Calculated properties

[r2SCAN+rVV10] bismuth zinc oxyborate (Pba2, orthorhombic): a = 10.784 angstrom, b = 10.934 angstrom, c = 4.890 angstrom [experiment: a = 10.823, b = 11.016, c = 4.884 Å (293 K, diffraction, on the paper's own axes)]
[RPBE] K2EuSiSe5 (P21/c, monoclinic): a = 12.097 angstrom, b = 10.309 angstrom, c = 9.265 angstrom, β angle = 91.21 °